- GaInSSe, two-dimensional crystal: DFT-PBEsol (remark: doubtful) electron affinity 4.32 eV
- orthorhombic Pt₂GeSi (Pmc2₁, #26), +3% shear strain between [100] and [001]: DFT-PBE density of states within about 0.2 eV of the Fermi level 0.249 states/eV per atom, energy relative to the unstrained cell 2.217 meV/atom, shear stress 1.482 GPa
- α-SnCN₂H₅I₃ (Amm2, #38), -1.5% uniaxial strain along [010]: mBJ hole mass (harmonic mean over directions) 0.146 m_e
- Mn2Co4HgGe (R-3m): DFT (r2SCAN) magnetic moment 1.40 μB per atom
- monoclinic ZnHgS₂ (Cm, #8), -1.5% uniaxial strain along [010]: DFT-PBEsol hole mass (harmonic mean over directions) 0.194 m_e, energy relative to the unstrained cell 1.005 meV/atom, uniaxial stress, positive in tension -0.913 GPa
- trigonal Al₃Ga₅Se₈ (P3m1, #156), +3% biaxial strain in the (0001) plane: PBE+D3(BJ) lattice constant a 3.873 Å, lattice constant c 31.49 Å, density 4.309 g/cm³, mean distance to the nearest neighbour 2.493 Å, shortest distance from Ga to its first shell of neighbours 2.455 Å, longest distance from Ga to its first shell of neighbours 2.516 Å
- CdZnC4N4S4 (I-4), +2.4% uniaxial strain along [001]: DFT-PBEsol mean transverse strain -0.349 %
- hexagonal AlGaIn₂O₆ (P-6m2, #187), +3% uniaxial strain along [0001]: DFT-PBEsol theoretical band gap 1.41 eV
- BiSbTe3 (P2/m), +1% uniaxial strain along [010]: PBE+D3(BJ) volume 33.0 Å³ per atom
- GeBi4Te7 (P-3m1), at 2 GPa: rVV10 lowest optical phonon at the zone centre (negative if imaginary) 19.77 cm⁻¹
- As₂S₃ (arsenic(III) sulfide), two-dimensional crystal, -1% uniaxial strain in its plane, at right angles to a shortest lattice vector: HSE06@PBE theoretical smallest direct gap 3.175 eV
- MgZnSn2O6 (R3), +2.4% biaxial strain in the (0001) plane: PBE+D3 theoretical smallest direct gap 1.522 eV
- orthorhombic Zn₂SeTe (Pmn2₁, #31): DFT-PBE volume 26.3 Å³ per atom
- Ni2InSn (Fm-3m), -1% biaxial strain in the (001) plane: DFT-PBE volume 15.8 Å³ per atom
- cubic Sr₄Cl₅F₃ (P-43m, #215): PET-MAD-S 1.6 (machine-learned potential) (remark: without LO-TO splitting) highest zone-center phonon 248 cm⁻¹
- rhombohedral CuCdO₂ (R3m, #160), -0.5% uniaxial strain along [0001]: WC (remark: doubtful) volume 13.5 Å³ per atom
- GeS (germanium monosulfide), two-dimensional crystal: DFT-PBE electron affinity 3.34 eV
- tetragonal FeF₂ (ferrous fluoride) (P4₂/mnm, #136): DFT-PBEsol (remark: doubtful: the cells may differ in a second way, such as a distortion that only some of them made, so their differences needn't come from the stated change; without LO-TO splitting) highest zone-center phonon 450 cm⁻¹; vs experiment: highest zone-centre phonon = 494 cm⁻¹ (Raman)
- orthorhombic PbZrBa₂O₆ (Pmmm, #47), on the lattice of Ba2ZrTiO6: DFT-PBE (remark: doubtful) hole mass (harmonic mean over directions) 0.574 m_e
- monoclinic Al₆PAs₅ (Cm, #8): GFN1-xTB (tight binding) volume 21.6 Å³ per atom
- defect chalcopyrite mercury thiogallate: DFT (r2SCAN) electron effective mass 0.21 electron masses
- cubic GaP (gallium(III) phosphide) (F-43m, #216), on the lattice of GaAs: DFT (r2SCAN) theoretical band gap 1.34 eV; vs experiment: unstrained GaP (sphalerite, F-43m): band gap = 2.24 eV (298 K)
- tetragonal Cu₄SbAs (P4mm, #99), -1% uniaxial strain along [100]: DFT-PBEsol theoretical band gap 0.00 eV
- trigonal SnSi₃O₈ (P3, #143): SevenNet-0+D3(BJ) (machine-learned potential) lowest optical phonon at the zone centre (negative if imaginary) -55.70 cm⁻¹
- monoclinic AlCu₂Ni (P2/m, #10), -0.5% biaxial strain in the (001) plane: optB86b-vdW density of states within about 0.2 eV of the Fermi level 0.437 states/eV per atom, mean Fermi velocity 5.494 10⁵ m/s
- Zr4CAs4 (I4/mmm), -3.6% biaxial strain in the (001) plane, other dimensions held: DFT-PBEsol mean distance to the nearest neighbour 2.438 Å, shortest distance from As to its first shell of neighbours 2.529 Å, longest distance from As to its first shell of neighbours 2.761 Å
- hexagonal CSi₅ (P-6m2, #187): DFT (r2SCAN) lattice constant a 3.576 Å, lattice constant c 18.07 Å, density 2.530 g/cm³, mean distance to the nearest neighbour 2.130 Å, shortest distance from Si to its first shell of neighbours 1.926 Å, longest distance from Si to its first shell of neighbours 2.353 Å
- 1T-molybdenum disulphide: LAK density of states within about 0.2 eV of the Fermi level 0.386 states/eV per atom
- monoclinic Zn₅Hg₂CdS₈ (Pm, #6): DFT (LDA) lattice constant a 6.767 Å, lattice constant b 3.853 Å, lattice constant c 12.70 Å, density 5.499 g/cm³, mean distance to the nearest neighbour 2.334 Å, β of the conventional cell 90.11 °
- tetragonal Au₃Br₂I (I4/mmm, #139): MACE-MPA-0 (machine-learned potential) (remark: doubtful: it relaxed to a cell whose proportions differ from the given one's by over 8%) elastic constant C11 29.33 GPa, elastic constant C12 18.13 GPa, elastic constant C13 45.52 GPa, elastic constant C33 112.8 GPa, elastic constant C44 7.44 GPa
- willemite-II silicon nitride (I-43d, #220), -2% biaxial strain in the (001) plane: PET-OMAD-S (machine-learned potential) energy relative to the unstrained cell 8.110 meV/atom, mean in-plane stress, positive in tension -6.777 GPa
- Ruddlesden-Popper CoLa₂O₄ (I4/mmm, #139), spins alternating (101) planes: DFT-PBE magnetic moment 0.00 μB per atom